Calculated properties

| crystal | space group | case | method | remark | result | expt. |
|---|---|---|---|---|---|---|
| zinc-blende cadmium selenide(110) surface | F-43m | 12.9 Å slab | PBE+D3(BJ) | - | CBM depth below vacuum 4.5 eV | CdSe (hexagonal, P63mc): electron affinity 4.95 eV |
| ordered Hf₀.₅Ti₀.₅B₂ | P6/mmm | Ag_Ti, sublattice concentration 1/4 | DFT-LDA | - | N(E) within ~0.4 eV of E_F 0.169 states/eV per atom | - |
| Ge2SSe | Pmn21 | neutral Ge interstitial, 32-atom cell | HSE06@PBE | - | theoretical widest band gap in the vicinity of the Fermi level 0.634 eV; theoretical gap between the highest occupied and lowest unoccupied levels 0.634 eV | undoped Ge2SSe (alloy, Pnma): band gap 1.38 eV (polarised absorption and photoreflectance) |
| BaSrHfTiO6 | Pmmm | - | SevenNet-0 (machine-learned potential) | - | ΔE_f -3.3 eV/atom | - |
| Ni₂Cu₃(10-11) surface | R-3m | 6.4 Å slab | DFT (PBEsol) | - | ⟨d_NN⟩ 2.409 Å; z_max − z_min of the slab's atomic positions 5.554 Å; separation of the closest pair of atoms 2.360 Å | - |
| actinium | - | film, in (110) orientation,, ~10 Å thick, outermost Ac replaced by Pb | rev-vdW-DF2 | - | electron work function 4.4 eV | - |
| GeSb₂Se₄ | - | As_Se (next to 3 Sb) in a sheet, 25% As-doped, at an in-plane biaxial strain of +2.4% | HSE06 hybrid DFT | doubtful | total spin moment m_s of the cell 0.125 μB; max. atomic spin moment m_s 0.026 μB | - |
| ordered CdSe₀.₅Te₀.₅(11-20) surface | P3m1 | 11.1 Å slab | DFT (PBE) | doubtful: it includes the strain energy of another functional's geometry | E_surf 0.2 J/m² | - |
| NbWS3Se | Cm | sheet, 1 layer | DFT-LDA | doubtful: it includes the strain energy of another functional's geometry | ΔE_f -1.0 eV/atom | - |
| wurtzite AlN | P63mc | neutral N vacancy, 36-atom cell, Al-rich | SCAN | doubtful: it includes the strain energy of another functional's geometry | formation energy 3.5 eV | - |
| IrPt₄ | I4/m | - | DFT (PBE) | - | cell parameter a 6.243 Å; c-axis lattice parameter 3.945 Å; ρ 21.00 g/cm³; ⟨d_NN⟩ 2.776 Å; separation of the closest pair of atoms 2.774 Å | - |
| scandium aluminate | R3c | - | SevenNet-l3i5 (machine-learned potential) | - | cell volume per atom 10 Å^3/atom | ScAlO3 (Pnma): volume 9.30 Å³/atom (283 K, diffraction) |
| Sr₅Si₂Se | P4/mmm | neutral V_Si, 32-atom supercell | AM05 | - | N(E) within ~0.4 eV of E_F 0.515 states/eV per atom | - |
| ScNbC2 | R-3m | (11-20) surface, 4.8 Å film | PET-OMat-S (machine-learned potential) | - | E_surf 3.0 J/m² | - |
| Si₂CGe(100) surface | Pmn2₁ | 6.8 Å slab | r2SCAN meta-GGA | - | CBM depth below vacuum 4.6 eV | - |
| indium monotelluride | P-6m2 | ultrathin sheet, 1-layer slab | PBE+D3(BJ) | - | cleavage energy E_cl 0.3 J/m² | - |
| germanium telluride(100) surface | Pnma | 6.0 Å slab | DFT (PBE) | - | ionization energy 4.2 eV | - |
| TaSnTe4 | P2/m | - | revPBE | doubtful: it includes the strain energy of another functional's geometry | ΔE_f -0.2 eV/atom | - |
| D022 niobium trialuminide | - | Ta_Nb, sublattice concentration 1/9 | DFT (PBEsol) | - | cell parameter a 3.825 Å; c-axis lattice parameter 8.556 Å; mean dopant–neighbour distance over the 12 closest atoms 2.814 Å; lattice volume change on a per-atom basis -0.050 % | - |
| gallium antimonide | P3m1 | - | DFT (PBEsol) | - | cell parameter a 4.307 Å; c-axis lattice parameter 7.097 Å | - |
| ZrSn3Se8 | P-3m1 | sheet, 2 layers | LAK | - | orientationally averaged effective hole mass (harmonic average) 0.514 m_0 | - |
| ordered Hf₀.₈Zr₀.₂C(100) surface | C2/m | 9.4 Å slab | r2SCAN meta-GGA | - | electron work function 3.8 eV | - |
| rutile-type rhodium dioxide | - | Sb_Rh, sublattice concentration 1/8 | r2SCAN meta-GGA | - | N(E) within ~0.4 eV of E_F 0.487 states/eV per atom | - |
| TaIrO₄ | Pmn2₁ | La_Ta, sublattice concentration 1/4 | DFT (PBE) | - | N(E) within ~0.4 eV of E_F 0.269 states/eV per atom | - |